First-principles data

Formula, Space group, Case, Method, Remark, Result, experiment
C8H14O6S2, P-1, -, HSE06+D3, -, calculated minimum vertical band gap 6.191 eV, -
ZnBaSi, #194, -, PBEsol, -, length of lattice vector a 4.301 Å; unit-cell edge length c 9.695 Å; theoretical density 4.935 g/cm^3; mean NN distance 2.812 Å, "a = 4.387, c = 9.683 Å (diffraction)"
NiCu3Al4, Cmmm, -, r2SCAN, -, mean atomic volume 12.5 Å3/atom, -
Co2NbGe, #225, -, LDA, -, mean atomic volume 12.4 Å3/atom, -
AgNi2Co3Sb6, #148, -, PET-OMat-S (machine-learned potential), -, polycrystalline shear modulus in the Voigt-Reuss-Hill approximation 41.83 GPa; VRH-averaged elastic modulus E 110.1 GPa; second-order elastic constant C11 146.6 GPa; second-order elastic constant C12 81.19 GPa; second-order elastic constant C13 68.08 GPa; second-order elastic constant C33 173.6 GPa, -
C4H6N6O3, #15, -, r2SCAN+D3(BJ), -, formation enthalpy -0.11 eV/atom, -
Ga3Ra2BaSi3H3, #146, -, rMS-RPBEl, -, formation enthalpy -0.33 eV/atom, -
Ti2Se3, #166, -, LDA, -, DOS within ~0.2 eV of EF 0.917 states/eV per atom, -
PtMoSi, #65, -, optB88-vdW, -, DOS within ~0.2 eV of EF 0.600 states/eV per atom, -
TiZrSc6O2, #8, -, HSE06, -, mean atomic volume 18.6 Å3/atom, -
Ni4Pt2FeMn, #25, -, r2SCAN, -, DOS within ~0.2 eV of EF 0.482 states/eV per atom; spin polarization near the Fermi level -39.19 %; maximum local spin moment 3.774 μ_B, -
Nb6C5S, #162, -, SevenNet-0 (machine-learned potential), -, minimum optical phonon frequency ω_min at the Γ point (imaginary modes negative) -43.72 cm^-1, -
BaRuO4, I41/amd, -, r2SCANh, -, calculated minimum vertical band gap 2.251 eV; maximum local spin moment 1.110 μ_B; median optical transition energy E_med 7.534 eV, -
gamma-MgH2, #60, -0.8% uniaxial strain along [010], HSE06+BSE, -, refractive index n at 589 nm with electron-hole interaction 2.195, "unstrained MgH2 (alpha, rutile type, P42/mnm): refractive index 1.95 (at 589.3 nm, in the basal plane, optical measurement)"
CO2-III, #64, at 6 GPa, r2SCAN, -, hole effective mass (harmonic mean over directions) 2.137 m_e, -
ZnLiAg8La10, #139, -, SevenNet-0 (machine-learned potential), -, polycrystalline shear modulus in the Voigt-Reuss-Hill approximation 8.67 GPa; VRH-averaged elastic modulus E 24.50 GPa; second-order elastic constant C11 60.04 GPa; second-order elastic constant C12 38.27 GPa; second-order elastic constant C13 42.80 GPa; second-order elastic constant C33 55.50 GPa, -
NbSn3S3Se5, Pm, -, r2SCAN+rVV10, "doubtful: the average over energy may be far from the value at the Fermi level itself, and can even change the other way", DOS within ~0.4 eV of EF 0.190 states/eV per atom, -
ScAgV2O7, C2, -, WC, -, calculated band gap 1.97 eV, -
BiTi, #194, started as P63/mmc, MACE-MPA-0 (machine-learned potential), -, mean atomic volume 23.5 Å3/atom, -
ZnLaMg2P3, #194, -, HSE06, -, mean atomic volume 22.7 Å3/atom, -
orthorhombic CoMnSi, -, +2% uniaxial strain along [010], PBEsol, -, magnetic moment per atom 1.10 μB/atom, -
PdPt2IrSi4, #6, -, PET-OMAD-S (machine-learned potential), -, bulk modulus B 190 GPa, -
AlMn2, #139, -0.5% biaxial strain in the (110) plane, HSE06, -, DOS within ~0.2 eV of EF 0.768 states/eV per atom; mean Fermi speed 3.227 10⁵ m/s; strain energy 0.381 meV per atom; mean in-plane stress (negative in compression) -1.681 GPa, -
ZnCd2S2Se, #156, at 1.5 GPa, HSE06@PBE, -, calculated band gap 1.61 eV, -